Simulation summary

Sc₂BC₂ (I4/mmm, No. 139) by DFT-r2SCAN → charge-current spin polarization P_j (majority spin positive) 0.0 %, smallest unscreened plasma frequency for any polarisation direction 2.94 eV, plasma frequency maximized over polarization directions 5.34 eV, ρλ figure of merit 15.6 10⁻¹⁶ Ω m², ρ × λ (best axis) 10.5 10⁻¹⁶ Ω m², ρλ along the worst axis 20.6 10⁻¹⁶ Ω m²
GeH₂ (germylene) (Cmcm, No. 63) by r2SCAN+rVV10 → cell volume per atom 13.4 Å3/atom
CaBe2As2 (P-3m1) by HSE06+D3 → static ε_r 13.3
UOCl₄ (I4/m, No. 87) by r2SCAN+D4 with independent particles and HSE06's gap → difference in optical absorption threshold between polarizations 0.23 eV
NaCaYCdF8 (I-4m2) by DFT-HSE06 → theoretical minimum direct band gap 7.54 eV
orthorhombic PdS2 (Pbca) by DFT-r2SCAN → ε_inf 11.18, minimum optical vibrational frequency 21 cm^-1, highest zone-centre vibrational frequency including the LO shift 475 cm^-1, maximum refractive index n over all polarization directions 3.77, average Born effective charge of Pd -0.36 e
ScNiAl₂ (Cmcm, No. 63) by phonons alone in PBEsol, at 300 K → electron MFP at room temperature 9.2 nm
VRh (Cmmm, No. 65) by DFT-r2SCAN → ρ 9.51 g/cm^3, decomposition energy (negative if stable) -43 meV per atom, cohesive energy per atom 5.50 eV atom⁻¹, total density of states (TDOS) at E_F 0.46 per eV per atom
Zn₂SeCl₂ (C2, No. 5) by r2SCAN+rVV10 → net magnetization 0.00 Bohr magnetons per atom
AuSbS₂ (P2₁, No. 4) by r2SCAN+rVV10 → ρ 6.16 g/cm^3, cohesive energy per atom 3.34 eV atom⁻¹
AcWN₃ (R3c, No. 161) by DFT-r2SCAN → ρ 11.07 g/cm^3, cohesive energy per atom 6.37 eV atom⁻¹
SrZnBiSb (I4/mmm, No. 139) by r2SCAN+rVV10 → net magnetization 0.00 Bohr magnetons per atom
24R-silicon carbide by DFT-r2SCAN → cell volume per atom 10.3 Å3/atom [experiment: volume 10.37 Å³/atom (24-layer polytype, diffraction)]
Ta₂N (ditantalum nitride) (P3̄1m, No. 162) by DFT-r2SCAN → formation energy -1.03 eV atom⁻¹ [experiment: formation enthalpy -270.7 kJ/mol (298.15 K, combustion bomb calorimetry)]
TiBe (Pm3̄m, No. 221) by linear response in PBEsol → λ_e-ph 0.10
LiAg₂CoF₆ (Fm3̄m, No. 225), no spin by r2SCAN+U → theoretical minimum direct band gap 2.64 eV